Ti2AgBe2 (space group P4/mbm), (001) surface; DFT-r2SCAN; surface energy γ 2.26 J m⁻²
NiGeSb (space group Pbca), (001) surface, no spin; r²SCAN+rVV10; surface energy γ 1.12 J m⁻²
Y3Ni3Si (space group Cmcm), (010) surface; RPBE; ΔE_CO* (RPBE) -1.66 eV
Cu5S4 (space group I-42m); DFT-r2SCAN; G 29 GPa; Young's modulus 79 GPa
Ti4MoC4 (space group I4/m), pH: 7; a Pourbaix diagram (r²SCAN, with tabulated energies of ions and oxides); ΔG_pbx (pH 7, 1.23 V) 6.07 eV/atom; fraction of non-O, non-H atoms dissolved or released as gas at pH 7 and 1.23 V 56 %; Pilling–Bedworth ratio for the O-containing solids formed at pH 7 and 1.23 V 1.2
SrCaSi (space group Pnma); G0W0 with spin-orbit coupling; calculated electronic band gap 0.99 eV
Na4SiO4 (space group P-1); r²SCANh; cell volume per atom 12.5 Å³ per atom; vs observed: volume = 12.71 Å³/atom (diffraction)
ScB4 (space group P4/mbm); r²SCAN+rVV10; G 107 GPa; Young's modulus 269 GPa
Pd12ZnBi3 (space group P4/mmm), (113) surface; DFT-r2SCAN; surface energy γ 1.15 J m⁻²
YTa2N4 (space group Cmcm), (131) surface; DFT-r2SCAN; surface energy γ 1.66 J m⁻²
ordered Hf0.875Ti0.125O2 (space group P1); DFT-r2SCAN; r2SCAN electronic dielectric constant 4.94
PbMg26Se27 (space group Fm-3m); B3LYP; cell volume per atom 21.5 Å³ per atom